Formula & Symmetry & Case & experimental value & Functional & Result \\
\hline
CCl2F3I & Cmce & +2.4% uniaxial strain along [001] & - & SOGGA11-X & calculated smallest direct gap 5.262 eV \\
BaYCrNiO5 & P4mm & - & - & PBEsol & net spin moment 0.28 μ_B/atom \\
Zr5Te4 & I4/m & - & volume 24.74 Å³/atom (293 K, diffraction) & PBEsol & volume per atom 24.2 Å^3/atom \\
CsInCdCl6 & P312 & - & - & DD-PBE0 & calculated E_gap 6.78 eV \\
C16H11ISe & P1 & - & - & HSE06+D3 & calculated E_gap 1.90 eV \\
In2Ga3P4Sb & Cm & uniaxially strained by +1.2% along [010] & - & PBEsol & volume per atom 23.7 Å^3/atom \\
Ba6IrO & P-31m & - & - & PBEsol & volume per atom 44.5 Å^3/atom \\
TaSn2 & P6222 & - & - & PBEsol & transverse wave speed cT in a polycrystalline solid 2.562 km s⁻¹; θD from the mean sound velocity 311.2 K \\